Computed values

Formula, Symmetry, System, Functional, Remark, Result, experiment
ordered Cd₀.₅Zn₀.₅Se, R3m, (0001)-plane biaxial strain: -1%, mTASK, -, calculated band gap 2.3 eV, "unstrained Cd0.5Zn0.5Se (alloy, F-43m): band gap 2.1 eV (experimental value quoted from Adachi's 2009 compilation)"
Au1 Li1 Pd6 Pt4, I4/mmm, -, HSE, -, formation energy per atom -0.2 eV atom⁻¹, -
Ag1 F2 Na1, R3̄m, -, PET-MAD-S 1.6+D3(BJ) (machine-learned potential), -, elastic tensor component C11 45.41 GPa; elastic tensor component C12 25.92 GPa; elastic tensor component C13 38.37 GPa; elastic tensor component C33 170.2 GPa; elastic tensor component C44 -4.37 GPa, -
Nb3Rh, Pm-3n, -, DFT-LDA, -, formation energy per atom -0.3 eV atom⁻¹, -
wurtzite-stannite MgCu₂SiS₄, -, (001)-plane biaxial strain: +1%, GGA-PBEsol, -, min. optical phonon freq. at Γ (imag. as negative) 58.23 cm⁻¹; one-third of the trace of the high-frequency dielectric tensor 6.880; directionally averaged long-wavelength refractive index 2.623, -
PbSi3CGe3, Pmm2, +1.2% biaxial strain in the (100) plane, PET-MAD-S 1.6 (machine-learned potential), without LO-TO splitting, highest phonon wavenumber at q = 0 (without LO–TO splitting) 730 cm⁻¹, -
ordered Cd₀.₅Zn₀.₅S, I4̄2d, -, PET-OMAD-S (machine-learned potential), -, formation energy per atom -0.7 eV atom⁻¹, -
kotulskite (PdTe), P6₃/mmc, -2.25% [0001] uniaxial strain, r²SCAN, -, average lateral strain 0.727 %, -
Hf3S2Se3Te, P3m1, -1.6% biaxial strain in the (0001) plane, HSE06+D3(BJ), -, cell volume per atom 23 Å3/atom, -
Sn5 Sr1, P6/mmm, -, HSE, -, formation energy per atom -0.2 eV atom⁻¹, -
Se1 Sn1 Sr1 Te1, Pmm2, -, OFR2, -, formation energy per atom -1.1 eV atom⁻¹, -
Bi1 Cl1 In1 La1 S4, Cm, -, GGA-PBEsol, -, static k value 30, -
Al2 B1 In1 N1 P3, Cm, -, SCAN0, -, calculated band gap 1.5 eV, -
Cr1 Ti2, Cmcm, at a pressure of 2 GPa, HSE, -, calculated band gap 0.0 eV, -
Ga4 N1 P3, Pm3̄m, -, GGA-PBEsol, -, density of states N(E) averaged over approximately EF ± 0.4 eV 0.449 states/eV per atom; maximum phonon frequency at Γ (simulation cell) 332.3 cm⁻¹, -
Bi4 Cl4 O1 S1 Se2, Cm, +3% [001] uniaxial strain, DFT-LDA, -, strain energy Es 1.937 meV/atom; uniaxial tensile stress (negative in compression) 0.853 GPa, -
Bi2 Se2 Sn1 Te2, R3m, (0001)-plane biaxial strain: +1.6%, GFN1-xTB (tight binding), -, strain energy Es 2.616 meV/atom; average of the two in-plane principal stresses (tension taken as positive) 0.978 GPa, -
cubic CaGeO₃ perovskite, Pm3̄m, -, GGA-PBEsol, -, cell volume per atom 10 Å3/atom, CaGeO3 (Pnma): volume 10.32 Å³/atom (diffraction)
Ca2InCuP2, P-6m2, -, GGA-PBEsol, -, density of states N(E) averaged over approximately EF ± 0.2 eV 0.466 states/eV per atom, -
NbO2F, Imma, -, HSE, -, calculated band gap 3.4 eV, "NbO2F (ReO3 type, Pm-3m): optical gap 3.1 eV (diffuse reflectance)"
La2 O8 Sc1 Y1, Cm, -, r²SCAN, -, formation energy per atom -3.1 eV atom⁻¹, -
Ga2 La1 Pd2 Y1, P3̄m1, at the lattice parameters of LaScPd₂Ga₂, r²SCAN, -, average nearest-neighbor distance ⟨dNN⟩ 2.753 Å; ⟨d⟩ from the Y site to its 12 NNs 2.998 Å, -
Ga5 N4 P1, Imm2, -, HSE, -, cell volume per atom 13 Å3/atom, -
VWCN, R-3m, -, GGA-PBEsol, -, theoretical density 11.39 g/cc; average nearest-neighbor distance ⟨dNN⟩ 2.077 Å; a 2.985 Å; unit cell dimension c 29.57 Å; ⟨d⟩ from the W site to its 6 NNs 2.169 Å, -